CoFe2Si (Fm-3m): theory against experiment

Net moment: calculated: DFT-HSE06 1.753 μB/atom; PBEsol+SOC 1.062 μB/atom; DFT (LDA) 0.983 μB/atom; DFT-PBEsol 1.063 μB/atom; DFT-r2SCAN 1.627 μB/atom; OFR2 1.22 μB/atom; BEEF-vdW 1.215 μB/atom | lab: 1.3 μB (saturation moment per atom, polycrystal, 1.8 K, SQUID saturation magnetization)
Lattice constant a: calculated: DFT-PBEsol 5.515 Å | lab: 5.64 Å (295 K, powder XRD with Si standard)